Calculations on a (11$\bar{2}$0)-oriented surface of hexagonal Nb$_{2}$Co$_{3}$Ge (P6$_{3}$/mmc) (no spin) with DFT (PBEsol) yield a vacuum work function of 4.57 eV.
With r2SCAN meta-GGA, we obtain for tetragonal Ni$_{3}$RhAl$_{4}$ (P4/mmm) a *H$_{2}$O adsorption energy ΔE from r2SCAN of -0.57 eV, a *NH$_{3}$ adsorption energy ΔE from r2SCAN of -0.89 eV and an E$_{ads}$(H$_{2}$O) − E$_{ads}$(NH$_{3}$) (r2SCAN) of 0.324 eV.
Calculations on a (10$\bar{1}$0)-oriented surface of MAX-phase Zr$_{2}$InN with BEEF-vdW, on RPBE's structures yield a BEEF-vdW adsorption energy of CO of -1.30 eV.
Calculations on NaNbO3 (R3c) with r2SCAN+rVV10 yield a magnetic moment of 0.00 μB per atom.
Calculations on orthorhombic BaMg$_{10}$Al$_{2}$ (Fmmm) with r2SCAN meta-GGA yield a theoretical density of 2.32 g/cc, an energy relative to competing phases of 13 meV/atom, a cohesive energy per atom of 2.09 eV per atom and a density of states at the Fermi level of 0.40 per eV per atom.
With r2SCAN+rVV10, we obtain for orthorhombic La$_{2}$Ni$_{2}$Ag (Immm) a bulk modulus B$_{0}$ of 69 GPa.
Calculations on a (10$\bar{1}$0)-oriented surface of trigonal Cs$_{2}$PdC$_{2}$ (P$\bar{3}$m1) with r2SCAN meta-GGA yield an IP of 1.73 eV.
With r2SCAN+rVV10, we obtain for tetragonal Ag$_{5}$CdCl$_{8}$ (I$\bar{4}$) a theoretical density of 5.09 g/cc, an energy relative to competing phases of 29 meV/atom, a cohesive energy per atom of 2.78 eV per atom and a density of states at the Fermi level of 0.54 per eV per atom.
With the study of adsorption in HSE06 (starting from r2SCAN's structures), we obtain for a (111)-oriented surface of cubic Rb$_{2}$LiMoCl$_{6}$ (Fm$\bar{3}$m) an adsorption energy E$_{ads}$ of CO calculated with the HSE06 hybrid functional of -0.24 eV.
With r2SCAN+U, we obtain for a neutral vanadium vacancy defect in triclinic Li$_{7}$Ni$_{5}$V$_{6}$O$_{24}$ (P$\bar{1}$) (V-rich) an E$_{form}$ of 10.00 eV.
With r2SCAN meta-GGA, we obtain for orthorhombic ZrGe$_{2}$ (zirconium digermanide) (Cmcm) an enthalpy of formation of -0.63 eV per atom.
Calculations on orthorhombic ZrMoGe (Pnma) with r2SCAN meta-GGA yield a surface energy γ of the lowest-energy face in its most stable termination of 1.90 J/m2 and a work function Φ for the most stable facet and termination of 4.19 eV.
With r2SCAN meta-GGA, we obtain for a (102)-oriented surface of tetragonal Pd$_{2}$Pt$_{3}$ (I4/mmm) a surface energy per unit area of 1.82 J/m2.
Calculations on orthorhombic LiV$_{2}$N$_{3}$ (Cmcm) with DFT (PBEsol) yield a mean atomic volume of 9.9 Å^3/atom.
With r2SCAN meta-GGA, we obtain for the (101) surface of Co6AlSi (P4/mmm) a surface energy per unit area of 2.54 J/m2.
With HSE06 hybrid DFT, we obtain for monoclinic Bi$_{3}$AsTe$_{3}$ (P2$_{1}$/m) a computed minimum direct band gap of 0.50 eV and a computed SOC-corrected band gap of 0.00 eV.
With r2SCAN meta-GGA, we obtain for orthorhombic Mn$_{11}$Sn$_{8}$ (Pnma) a bulk modulus B$_{0}$ of 42 GPa.
Calculations on InGeSe3 (P-31m) with the study of doping limits (r2SCAN+rVV10, against HSE06's band edges) yield an n-type pinning energy below the CBM of -0.42 eV and an E$_{F}$ − E$_{V}$ at the p-type doping limit of 0.13 eV.
With r2SCAN meta-GGA, we obtain for a (10$\bar{1}$0)-oriented surface of hexagonal TaV$_{2}$C (P6$_{3}$/mmc) a vacuum work function of 4.56 eV.
With r2SCAN meta-GGA, we obtain for tetragonal MnFe$_{3}$Si$_{8}$ (P4/mmm) (remark: the magnetic order is undecided) a magnetic moment of 0.10 μB per atom.
With r2SCAN, quasi-harmonic to first order, we obtain for HfZrRh2 (Cmcm) an average linear CTE at 300 K (r2SCAN) of 7.4 ppm/°C, a r²SCAN mean coefficient of linear thermal expansion (CLTE) between 300 and 1000 K of 7.6 ppm/°C, a r2SCAN Grüneisen parameter γ at 300 K of 1.76 and a thermal pressure coefficient αK_T at 300 K calculated with r²SCAN of 3.97 MPa/K.
With r2SCAN+U, we obtain for triclinic Cu$_{23}$PdO$_{24}$ (P$\bar{1}$) a bulk modulus B$_{0}$ of 156 GPa.
Calculations on orthorhombic CoTeO$_{3}$ (cobalt tellurite) (Pnma) with r2SCAN+U+rVV10 yield a bulk modulus B$_{0}$ of 110 GPa.
With BEEF-vdW, we obtain for rhombohedral BiInTe$_{2}$ (R$\bar{3}$m) (compare: mixture) (remark: relaxed again to a volume 10% larger than its try's) a DFT formation energy E$_{form}$ (BEEF-vdW) of -0.273 eV per atom, a σ(ΔE$_{f}$) over the BEEF-vdW ensemble of 0.046 eV per atom, a spread in the energy relative to the mixture of competing phases of 41 meV/atom and an ensemble fraction with E < E(competing-phase mixture) of 52 %.
Calculations on orthorhombic Bi$_{2}$GeO$_{5}$ (Cmc2$_{1}$) with DD-r2SCANH with spin-orbit coupling yield a bandgap difference (lowest direct − fundamental, DD-r2SCANH) of 0.24 eV.
With r2SCAN meta-GGA, we obtain for triclinic Zr$_{15}$GeO$_{32}$ (P1) a shear elastic modulus of 85 GPa and a Young's modulus of 222 GPa.
Calculations on triclinic Gd$_{3}$Y$_{5}$O$_{12}$ (P1) with r2SCAN meta-GGA yield a bulk modulus B$_{0}$ of 146 GPa.
Calculations on L12 Fe$_{3}$Ge with r2SCAN meta-GGA yield a bulk modulus B$_{0}$ of 167 GPa.
Calculations on tetragonal Hg$_{2}$GeSe$_{4}$ (I$\bar{4}$) with r2SCANh yield a computed electronic band gap of 1.32 eV. Experiment gives it a band gap of 1.17 eV (powder, UV-vis diffuse reflectance).
With r2SCAN meta-GGA, we obtain for rhombohedral Hf$_{8}$C$_{4}$N (R$\bar{3}$m) a theoretical density of 12.72 g/cc, an energy relative to competing phases of 50 meV/atom, a cohesive energy per atom of 7.61 eV per atom and a density of states at the Fermi level of 0.41 per eV per atom.
With r2SCAN meta-GGA, we obtain for orthorhombic Sc$_{3}$RuSi$_{3}$ (Pnma) a theoretical density of 4.44 g/cc, an energy relative to competing phases of -6 meV/atom, a cohesive energy per atom of 5.55 eV per atom and a density of states at the Fermi level of 0.44 per eV per atom.
Calculations on an isolated Ru impurity in tetragonal Ti$_{7}$RuAl$_{24}$ (P4/mmm) with r2SCAN meta-GGA yield a dopant solution energy of -1.71 eV, a dopant ΔH$_{sol}$ at saturation of 0.69 eV and a ΔV per solute atom of -7.1 Å3.